cesium hexachloropalladate(IV) (space group Fm-3m) / PET-MAD-S 1.6+D3(BJ) (machine-learned potential) / volume: 29.2 Å3/atom
ordered Zr0.5Ti0.5N (space group C2/m), uniaxial [001] strain of -4.5% / r2SCAN / unit cell dimension a: 13.72 Å / lattice parameter b: 3.188 Å / cell length c: 5.974 Å / ρ_calc: 6.532 g cm⁻³ / average nearest-neighbor distance ⟨d_NN⟩: 2.156 Å / minimum first-shell coordination distance d_min of Ti: 2.116 Å
WZ aluminum arsenide / GFN1-xTB (tight binding) / volume: 21.7 Å3/atom; vs experiment: AlAs (F-43m): volume = 22.67 Å³/atom (diffraction)
B2 HfCo (space group Pm-3m) / PBE (remark: not the ground state; doubtful) / N(E) within ~0.2 eV of E_F: 0.522 states/eV per atom / spin polarisation in the vicinity of the Fermi level: 51.98 % / max. atomic spin moment m_s: 1.176 μB
O4Sn3Zn (space group Pmm2), (001) in-plane biaxial strain of -0.75% / PBE+D3(BJ) / static dielectric constant ε_0: 16.2
ordered W0.5Mo0.5N (space group P-3m1), (0001) in-plane biaxial strain of +2.4% / LDA / N(E) within ~0.2 eV of E_F: 0.456 states/eV per atom / average Fermi velocity: 6.937 10⁵ m/s
hcp copper, pressurized to 4.5 GPa / PBEsol / volume: 11.2 Å3/atom; vs experiment: Cu (Fm-3m) at ambient pressure: volume = 11.58 Å³/atom (diffraction)
ordered In0.25Ga0.25Al0.5P (space group P3m1) / MACE-MPA-0 (machine-learned potential) / lowest Γ-point phonon frequency excluding acoustic modes (imaginary reported as negative): 55.61 cm^-1